First-principles data

[DFT (LDA)] monoclinic ZrO2 (No. 14), (001) face, 7.8 Å film: electron affinity = 3.8 eV; vs measured: ZrO2 (phase not stated): electron affinity = 2.07 eV
[PET-MAD-S 1.6 (machine-learned potential)] tetragonal NbAs (No. 109), (100) face, 5.2 Å film: specific surface energy = 2.4 J/m^2
[PBE0@PBE] rhombohedral NaNbO3 (No. 161), (11-20) face, 8.2 Å film: theoretical lowest direct band-gap energy E_dir = 5.482 eV; vs measured: bulk NaNbO3 (Pbcm): smallest direct gap = 4.45 eV (295 K, spectroscopic ellipsometry)
[DFT-PBEsol] Ga3Al3P4Sb2 (Pmm2), Te substituting for Sb (next to 4 Ga), 1 in 4: a-axis lattice constant = 4.028 Å, unit cell dimension b = 12.13 Å, lattice parameter c = 5.612 Å, ⟨d⟩ from the doped site to its 4 NNs = 2.711 Å, ΔV_atom/V_atom = 0.144 %
[TPSS] trigonal TaSi3C4 (No. 156): electronic density of states near the Fermi level (within about 0.4 eV) = 0.277 states/eV per atom
[PBE0@PBE] monoclinic In2Al2PAs3 (No. 8), (010) face, 4.1 Å film: electron affinity = 3.1 eV
[DFT (LDA)] VMn (Pm-3m), (110) surface, 10.2 Å film (remark: doubtful): electronic density of states near the Fermi level (within about 0.2 eV) = 0.860 states/eV per atom
[MACE-MPA-0 (machine-learned potential)] Fe2P-type Pt2Ge (P-62m), (10-10) surface, 11.7 Å film: specific surface energy = 1.2 J/m^2
[DFT (r2SCAN)] rhombohedral GaAlPSb (No. 160): theoretical bandgap energy = 0.0 eV
[DFT-PBE] alpha-CsCl (No. 221), Se-on-Cl substitution (SeCl), 1 in 16: total spin moment per cell = 1 μ_B, largest single-site spin moment (m_max) = 0.486 μ_B
[DFT-PBEsol] monoclinic Co4SiGe3 (No. 8), (010) face, 5.5 Å film: mean NN distance = 2.286 Å, slab thickness d between the centres of the outermost atoms = 4.293 Å, separation of the closest pair of atoms = 2.193 Å
[DFT-PBE] zinc-blende SiGe, (110) face, 17.8 Å film, hydrogen-capped: γ (relative to bulk and molecular H2) = 0.241 J/m^2
[DFT-PBE] cubic LaH3, (110) face, 5.9 Å film: slab thickness d between the centres of the outermost atoms = 4.193 Å, separation of the closest pair of atoms = 2.172 Å
[DFT (r2SCAN)] trigonal ZnNiTe2 (No. 164), (10-10) face, 3.7 Å film: theoretical bandgap energy = 0.0 eV
[PBE+D3] Sb4SeS5 (P21/m), As substituting for Se, 1 in 4 (remark: doubtful: it includes the strain energy of another functional's geometry): substitution energy = 1.4 eV
[rev-vdW-DF2] La2Mg17 (R-3m), Lu substituting for La, 1 in 4 (remark: doubtful: it includes the strain energy of another functional's geometry): substitution energy = 1.3 eV
[DFT-PBE] rhombohedral In3AlO6 (No. 146), Ge-on-In substitution (GeIn) (site 2 of 3), 1 in 12: a-axis lattice constant = 5.358 Å, lattice parameter c = 14.36 Å, ⟨d⟩ from the doped site to its 6 NNs = 1.988 Å, ΔV_atom/V_atom = -0.539 %
[PW91] LaAu2Si2 (I4/mmm): electronic density of states near the Fermi level (within about 0.2 eV) = 0.290 states/eV per atom
[DFT (LDA)] zinc-blende InN, (110) face, 8.8 Å film: E_vac − E_VBM = 5.5 eV
[DFT-PBEsol] Hg4SeTe3 (Cm) (remark: doubtful: it includes the strain energy of another functional's geometry): E_form = -0.2 eV per atom
[DFT-PBEsol] hexagonal Ge3C (No. 186) (remark: doubtful): electronic density of states near the Fermi level (within about 0.4 eV) = 0.180 states/eV per atom
[MACE-MPA-0 (machine-learned potential)] Ti3Sb (Pm-3n), Pb substituting for Sb, 1 in 8: substitution energy = 1.3 eV
[SevenNet-l3i5 (machine-learned potential)] cubic TiNbRu2 (No. 225), (110) face, 6.6 Å film: specific surface energy = 1.6 J/m^2
[PBE+D3(BJ)] monoclinic TaMoS4 (No. 8), two-dimensional crystal, 1 layer: cleavage energy E_cl = 0.6 J/m^2